First-principles data

| compound | space group | case | functional | remark | result | lab value |
|---|---|---|---|---|---|---|
| TiMoC | P3m1 | - | PET-OMat-S (machine-learned potential) | - | volume 12.7 Å³/atom | - |
| ZrTiN2 | R-3m | vanadium atom occupying a titanium lattice site, 25% V doping | PBEsol | - | lattice constant a 3.101 Å; lattice constant c 15.07 Å; mean distance from the doped site to its 6 nearest neighbours 2.139 Å; change in volume per atom -0.880 % | - |
| PdNiGeSi | Pmc2_1 | Pt_{Ni}, site fraction 1/8 | revPBE | - | density of states within about 0.4 eV of the Fermi level 0.286 states/eV per atom | - |
| RhCo(11-20) surface | P-6m2 | t_film = 3.9 Å | PBEsol | - | mean distance to the nearest neighbour 2.377 Å; distance between the film's outermost nuclei 2.551 Å; shortest distance between two atoms 2.211 Å | - |
| CuSnO2 | P4mm | nanosheet, 1 layer thick | PBEsol | doubtful: it includes the strain energy of another functional's geometry | formation energy -0.76 eV/atom | - |
| MoPt2-type VNi2(100) surface | - | t_film = 6.2 Å | PBEsol | - | surface energy 2.96 J/m2 | - |
| In2PN | P-4m2 | - | PBE | - | lattice constant a 3.894 Å; lattice constant c 5.495 Å | - |
| GeSSe | P3m1 | neutral V_{S} (site 2 of 2), 24-atom supercell, referenced to the pure elements | PBE+D3(BJ) | - | formation energy 1.42 eV | - |
| TaSiC2 | P6_3mc | As_{C} (next to 1 Si and 3 Ta), site fraction 1/16 | LDA | - | density of states within about 0.4 eV of the Fermi level 0.373 states/eV per atom | - |
| cubic CdS(110) surface | F-43m | t_film = 4.2 Å | LDA | - | calculated smallest direct gap 1.932 eV | bulk CdS (cubic, F-43m): band gap = 2.5 eV (298 K) |
| CoAgAs4(11-20) surface | R-3m | t_film = 8.4 Å | PBE | - | surface energy 0.41 J/m2 | - |
| PbCl2-type SnCl2 | - | Ga_{Sn}, site fraction 1/8 | vdW-DF-cx | - | net spin moment of the cell 1 μB; largest spin moment on one atom 0.485 μB | - |
| InGa3SeS3 | P3m1 | neutral In_{Ga} (site 1 of 3), 32-atom supercell, referenced to the pure elements | PBE+D3(BJ) | - | formation energy 0.28 eV | - |
| Ga2TeSe | P63mc | sheet, 3 layers | PBE+D3(BJ) | - | calculated band gap 0.65 eV | GaTe0.5Se0.5 (alloy, monoclinic, C2/m): band gap = 1.8 eV (nanostructure, photoluminescence) |
| Li4Zn4As3P | P-43m | - | LDA | doubtful | mean electronic relative permittivity 11.70; long-wavelength refractive index (mean over directions) 3.421 | - |
| In4Te5S | Cm | - | PBEsol | - | bulk modulus 22 GPa | - |
| ZnSiPAs | Cc | - | PBEsol | - | calculated smallest direct gap 1.025 eV | - |
| MgZn5S4Te2 | P3m1 | - | SevenNet-l3i5 (machine-learned potential) | - | formation energy -0.68 eV/atom | - |
| TiRuO3 | R3c | - | r2SCAN+rVV10 | doubtful: it includes the strain energy of another functional's geometry | formation energy -2.31 eV/atom | - |
| WS2 | P6_3/mmc | nanosheet, 2 monolayers | rVV10 | doubtful | electron effective mass 0.65 m_e | - |
| Ge5Si9 | R3m | Bi_{Ge} (site 5 of 5), site fraction 1/15 | PBEsol | - | lattice constant a 3.913 Å; lattice constant c 67.26 Å; mean distance from the doped site to its 4 nearest neighbours 2.687 Å; change in volume per atom 1.530 % | - |
| Li4MgHg2Ge | R3m | Ag substituting for Hg (8-fold site), 1 in 8 | r2SCAN | doubtful: it includes the strain energy of another functional's geometry | substitution energy 0.30 eV | - |
| Pb5SSe2Te2(010) surface | R3m | t_film = 4.4 Å | PBE | - | ionization potential 4.73 eV | - |
| NbReSi | P31m | neutral Re_{Si} (6-fold site), 27-atom supercell, referenced to the pure elements | PBEsol | doubtful: it includes the strain energy of another functional's geometry | formation energy 2.60 eV | - |
| TiMoN2 | P-6m2 | - | SevenNet-l3i5 (machine-learned potential) | - | volume 10.2 Å³/atom | - |
| InGaMgO4(11-20) surface | R3m | t_film = 5.0 Å | PBE | - | calculated band gap 1.63 eV | - |
| PtFe3 | - | (111)-oriented film, t ≈ 8 Å, outermost Pt atoms replaced with Pd | PBEsol | doubtful | spin polarisation near the Fermi level -67.68 % | - |
| w-BN | P63mc | (10-10) surface, 4.4 Å film | HSE06@PBE | - | ionization potential 6.57 eV | - |
| MoIr3(111) surface | Pm-3m | t_film = 11.1 Å | LDA (VWN) | - | calculated band gap 0.00 eV | - |
| α-CsPbBr3 | - | - | MACE-MPA-0 (machine-learned potential) | - | volume 43.5 Å³/atom | volume = 40.45 Å³/atom (diffraction) |
| Cd4MnS5 | Cm | neutral S vacancy (site 1 of 5), 30-atom cell | PBEsol | - | calculated widest gap near the Fermi level 0.349 eV; calculated gap between filled and empty levels 0.349 eV | - |
| SnO2(0001) surface | P3_221 | t_film = 8.4 Å | HSE06@PBE | - | electron affinity 5.28 eV | SnO2 (P42/mnm): electron affinity = 4.45 eV |